We ran r2SCAN+U on MnPdF₄ (space group I4̄m2) and found that its volume is 14.9 A^3/atom.

We ran r²SCAN on Pm₂Bi₄O₉ (space group C2/m) and found that its volume is 15.4 A^3/atom.

When Gd₂LuSi₂H₄ (space group Cmmm) is calculated with r²SCAN, the volume is 13.9 A^3/atom.

When CsPtPb₄ (space group I4/mcm) is calculated with r²SCAN, the volume is 35.5 A^3/atom.

When LiBe₄PSe₃ (space group P3m1) is calculated with r²SCAN, the volume is 17.2 A^3/atom.

We ran r²SCAN on Na5Co3O8 (space group C2/m) and found that its volume is 9.7 A^3/atom.

When Ba₂Pt₂Ge (space group Fdd2) is calculated with GGA-PBE, the volume is 26.6 A^3/atom.

We ran r²SCAN on RbNdRu₄P₄ (space group C2/m) and found that its volume is 18.6 A^3/atom.

When Cs₂WCl₄F₂ (space group I4/mmm) is calculated with r2SCAN+rVV10, the volume is 28.2 A^3/atom.

We ran HSE on CdInGaTe₄ (space group I4̄) and found that its volume is 34.3 A^3/atom.

When LiWF4 (space group P2/c) is calculated with r2SCAN+U, the volume is 11.7 A^3/atom.

When CuZnAsSe₄ (space group I4̄) is calculated with r2SCAN+rVV10, the volume is 22.6 A^3/atom.

When CuAl2-type titanium dinitride is calculated with r²SCAN, the volume is 8.2 A^3/atom.

Measurements on MgWO4 (P2/c) find a volume of 10.98 Å³/atom (diffraction). We ran r²SCAN on magnesium tungstate (space group I4₁/amd) and found that its volume is 12.7 A^3/atom.

When SrMoSiN4 (space group I-4) is calculated with GGA-PBE, the volume is 16.6 A^3/atom.

When K₂Cr₃S₄ (space group Fmmm) is calculated with r2SCAN+rVV10, the volume is 22.4 A^3/atom.

In experiments on NaV2O4 (C2/c), the volume is 11.58 Å³/atom (293 K, diffraction). We ran r2SCAN+rVV10 on NaV₂O₄ (space group P2/c) and found that its volume is 11.6 A^3/atom.

Measurements on KTlO (C2/m) find a volume of 23.41 Å³/atom (diffraction). When KTlO (space group C2/m) is calculated with GGA-PBE, the volume is 24.8 A^3/atom.

When Ba₃CoO₄ (space group P2₁/m) is calculated with r2SCAN+U, the volume is 19.4 A^3/atom.

We ran GGA-PBE on FeBe (space group P4/mmm) and found that its volume is 9.2 A^3/atom.

When Y₃CoRuSi₃ (space group Cmc2₁) is calculated with r²SCAN, the volume is 18.8 A^3/atom.

When Si₂H(OH) (space group Cm) is calculated with GGA-PBE, the volume is 17.3 A^3/atom.

We ran HSE on calcium thioaluminate (space group I4̄) and found that its volume is 23.5 A^3/atom.

We ran r²SCAN on CeIrCd2 (space group Cmcm) and found that its volume is 21.8 A^3/atom.